- Cd2ZrO4 (space group Imma): vdW-DF3-opt2 volume 14 Å³ per atom
- TiS2 (titanium(IV) sulfide) (space group P4_2/mnm), P = 2 GPa: PBEsol volume 19 Å³ per atom; vs experiment: TiS2 (C2/m) at ambient pressure: volume = 39.12 Å³/atom (diffraction)
- wolframite-type nickel(II) molybdate, (010) plane strained biaxially by +1%: HSE12s (remark: not the ground state) volume 11 Å³ per atom
- Pb3SnS3Se (space group R3m): PBEsol volume 26 Å³ per atom
- K2H2Se (space group C2/c): PBEsol volume 22 Å³ per atom
- wurtzite beryllia: r2SCAN+rVV10 volume 7 Å³ per atom; vs experiment: volume = 6.90 Å³/atom (diffraction)
- Zr3O (space group P6322): r²SCAN volume 18 Å³ per atom; vs experiment: Zr3O (R-3c): volume = 17.83 Å³/atom (diffraction)
- Li2SrPbP2 (space group P-3m1): PBEsol volume 21 Å³ per atom